DFT results

Compound  Symmetry  System  experimental value  Method  Remark  Result
Ag$_{7}$Co  I4/mmm  -  -  DFT (LDA)  doubtful: it includes the strain energy of another functional's geometry  formation energy 0.21 eV/atom
HfS$_{3}$SeZr  Cm  -  -  r2SCAN+D3(BJ)  -  formation energy -1.80 eV/atom
cuprous aluminum tetrabromide (CuAlBr$_{4}$)  I$\bar{4}$  in the unit cell of CuGaBr$_{4}$  -  DFT-HSE06  -  elastic constant C33 14.92 GPa; elastic constant C44 7.34 GPa; Poisson's ratio (Hill average) 0.147; longitudinal speed of sound in a polycrystal 1.846 km/s; transverse speed of sound in a polycrystal 1.187 km/s; elastic Debye temperature 121.1 K
C$_{18}$H$_{12}$CuS$_{12}$  P$\bar{1}$  biaxially strained by -0.75% in the (010) plane  unstrained C18H12CuS12 (P-1): volume 12.90 Å³/atom (293 K, diffraction)  rVV10  -  volume 12.5 Å³/atom
Ga$_{4}$SSe$_{3}$  Cm  sheared by +1.5% between the [010] and [100] axes  -  PBEsol+D3(BJ)  -  mean electron effective mass 0.14 m_e
S$_{4}$Sb$_{3}$  P6$_{3}$/m  -  -  DFT-HSE06  -  volume 24.8 Å³/atom
Ag$_{2}$BaMgNb$_{2}$O$_{8}$  P$\bar{3}$  -  -  B1WC  -  calculated band gap 3.76 eV
AlCo$_{4}$Ti$_{5}$  P4/mmm  -  -  DFT-r2SCAN  doubtful: it relaxed to a cell whose proportions differ from the given one's by over 8%  volume 13.9 Å³/atom